DFT results

Task: estimate the hybrid DFT (HSE06) result for SnVZr (I4/mmm).
Answer: calculated Eg 0.00 eV

Task: estimate the hybrid DFT (HSE06) result for TiMoZrTe6 (R3).
Answer: calculated Eg 0.00 eV

Q: What does HSE06+D3(BJ) give for 1T-TiTe2 (under +3% shear between [1-100] and [0001])?
A: The calculated Eg is 0.00 eV.
Experiment gives unstrained TiTe2 (P-3m1) a band gap of 0 eV (metallic, no gap).

Q: What does hybrid DFT (HSE06) give for B4P3Sb (P3m1)?
A: The calculated Eg is 0.70 eV.

Task: estimate the GW (G0W0@HSE06) result for Zn2Cu4Si2Se5S3 (P1).
Answer: calculated Eg 2.18 eV

Q: What does r²SCAN+SOC give for CdPbS2 (P4/mmm)?
A: The calculated Eg is 0.00 eV.

Task: estimate the evGW0@r²SCAN result for Al2CaGe2O8 (P-3).
Answer: calculated Eg 7.17 eV

Q: What does evGW@r²SCAN give for 2H-WSe2 (P63/mmc) (+3% biaxial strain in the (0001) plane)?
A: The calculated Eg is 1.17 eV.
In the lab, unstrained WSe2 (2H, P63/mmc) shows a band gap of 1.2 eV.

Task: estimate the DD-r²SCANH result for Sr3PbS4 (P4/mmm).
Answer: calculated Eg 2.42 eV

Q: What does HSE03 give for Al2InBN4 (P-42m) (+3% biaxial (001) strain at constant perpendicular cell length)?
A: The calculated Eg is 2.65 eV.

Q: What does DFT (r2SCAN) give for CuAgSb (F-43m) ((001) in-plane biaxial strain of -3%)?
A: The calculated Eg is 0.00 eV.

Task: estimate the RS-DDH result for Cu4Ta3NbO12 (C2).
Answer: calculated Eg 3.18 eV

Task: estimate the hybrid DFT (HSE06) result for TiHf4Sc (Amm2) ((100) in-plane biaxial strain of +1.2%).
Answer: calculated Eg 0.00 eV

Task: estimate the M06-SX result for NS (P21/c) (at 1.5 gigapascals) (remark: doubtful: a label or description may not fit the structure that was computed).
Answer: calculated Eg 3.29 eV

Task: estimate the hybrid DFT (HSE06) result for PbGa2ZnN4 (Pmm2).
Answer: calculated Eg 0.40 eV

Q: What does r²SCAN+SOC give for Bi6Ag3PtNi2 (R-3) ((0001) in-plane biaxial strain of +1%)?
A: The calculated Eg is 0.00 eV.

Task: estimate the WC result for AgVSi2 (P4/mmm).
Answer: calculated Eg 0.00 eV

Task: estimate the GW (G0W0@HSE06) result for CaSr2BaSe4 (Cmmm).
Answer: calculated Eg 3.52 eV

Task: estimate the DFT (LDA) result for B2PSb (R3m).
Answer: calculated Eg 0.32 eV

Q: What does DFT (r2SCAN) give for ZnAgPdCa (R3m)?
A: The calculated Eg is 0.00 eV.

Task: estimate the hybrid DFT (HSE06) result for cubic perovskite CaFeO3 (Pm-3m).
Answer: calculated Eg 0.00 eV

Task: estimate the LDA (VWN) result for GeBi2S4 (R-3m) (at 1.5 gigapascals).
Answer: calculated Eg 0.51 eV

Task: estimate the HISS result for CoZnTi4N2 (Amm2) ((010) in-plane biaxial strain of -1.2%).
Answer: calculated Eg 0.00 eV

Q: What does HISS+SOC give for GaInTe (P3m1) (+2% uniaxial strain parallel to [0001])?
A: The calculated Eg is 0.00 eV.